First-principles data

## Ti5Ge2Sb2 (Cmce, No. 64)
r2SCAN results
atomic volume: 18.0 A^3/atom

## Li2MnWO6 (R3, No. 146)
r2SCAN+U results
atomic volume: 9.4 A^3/atom

## Ti4TaN4 (I4/m, No. 87)
r2SCAN results
atomic volume: 10.6 A^3/atom

## RbAgTe (P63/mmc, No. 194)
r2SCAN+rVV10 results
atomic volume: 33.4 A^3/atom

## CuGePSe (R3m, No. 160)
r2SCAN results
atomic volume: 20.3 A^3/atom

## Mg2Au3Ga (P-3m1, No. 164)
r2SCAN results
atomic volume: 17.2 A^3/atom

## Ca2Cu6As5 (I4/mmm)
r2SCAN results
atomic volume: 17.1 A^3/atom

## Cr3AlC2 (P63/mmc, No. 194)
r2SCAN results
atomic volume: 10.9 A^3/atom

## Zr2Co5AlB2 (P4/mbm, No. 127)
r2SCAN results
atomic volume: 11.5 A^3/atom

## Fe2Pt3 (Fdd2)
r2SCAN results
atomic volume: 14.5 A^3/atom

## half-Heusler YPtSb
r2SCAN results
atomic volume: 23.8 A^3/atom
expt.: volume = 23.05 Å³/atom (diffraction)

## Mg2P2Se6 (R-3, No. 148)
r2SCAN+rVV10 results
atomic volume: 23.9 A^3/atom
expt.: volume = 23.91 Å³/atom (diffraction)